Simulation summary

Formula, Symmetry, System, measured, Method, Result
Pu2SOH2, P-4m2, -, -, HSE12s, largest on-site spin moment 4.395 μ_B
C₇H₃F₂Sb, No. 11, -, -, SevenNet-l3i5+D3(BJ) (machine-learned potential), enthalpy of formation -0.1 eV per atom
2H-CuCrO₂, -, ↑↓↑↓ spin order, "CuCrO2 (R-3m): ordered moment = 2.8 μB (single crystal, for Cr, 5 K, neutron diffraction)", AM05, largest on-site spin moment 2.791 μ_B; E − E(FM start) -2.983 meV per Cr atom
SbOCl, No. 129, -, -, HSE06+BSE, reflectance at 589 nm 20.92 %; refractive index at 589 nm 2.686
SrLaBiZrO₆, No. 146, -, -, r2SCAN, volume 16 Å³/atom
Ir4Sb4SeS3, R3, -, -, SevenNet-0 (machine-learned potential), volume 19 Å³/atom
Cs2NiCl5, P4/mmm, -, -, PBEsol, modulus of rigidity (Hill average) 9.43 GPa; VRH Young's modulus 23.09 GPa; highest phonon frequency at q = 0 for the cell used in the calculation 352.0 cm^-1; largest on-site spin moment 0.366 μ_B; isotropic Poisson ratio (VRH) 0.225; longitudinal sound speed in the polycrystalline material 2.807 km/s
CaZr₂Mo, No. 123, -, -, r2SCAN, density of states N(E) averaged over approximately EF ± 0.2 eV 0.827 states/eV per atom; avg. Fermi velocity vF 2.662 10⁵ m/s
Ga₃AlBAs₅, No. 160, same cell size and shape as Ga₃AlBP₅, -, r2SCAN, modulus of rigidity (Hill average) 55.33 GPa; VRH Young's modulus 145.3 GPa; stiffness matrix element C11 205.0 GPa; stiffness matrix element C12 86.05 GPa; stiffness matrix element C13 84.23 GPa
Zr2Cu2GeSiSb2, P-4m2, -, -, r²SCAN+SOC, volume 19 Å³/atom
KAlZr₂O₆, No. 47, -, -, SevenNet-l3i5+D3(BJ) (machine-learned potential), B0 150 GPa
C₁₀H₁₂N₂, No. 9, -, "a = 5.113, b = 16.402, c = 10.171 Å (single crystal, 100 K, single-crystal X-ray diffraction, on the paper's own axes)", r²SCAN+D3(BJ), a-axis lattice constant 4.953 Å; lattice parameter b 16.54 Å; cell parameter along the c axis 10.02 Å; density 1.303 g cm⁻³; mean nearest-neighbour distance 1.127 Å; conventional-cell β 95.82 deg
B2 CoAl, No. 221, -, -, WC, volume 11 Å³/atom
CaNiN, No. 123, +0.8% [001] uniaxial strain, -, r2SCAN, a-axis lattice constant 3.562 Å; cell parameter along the c axis 3.540 Å; density 4.170 g cm⁻³; mean nearest-neighbour distance 2.020 Å; minimum distance from Ca to its nearest neighbors 2.518 Å; largest Ca–ligand distance in the first coordination shell 2.518 Å
AgCu₂I₄, No. 111, ε_biax = +2% in the (110) plane, -, MACE-MPA-0 (machine-learned potential), volume 35 Å³/atom
BaYMn₄P₄, No. 123, -, -, SevenNet-l3i5 (machine-learned potential), lowest Γ-point phonon frequency excluding acoustic modes (imaginary reported as negative) 70.64 cm^-1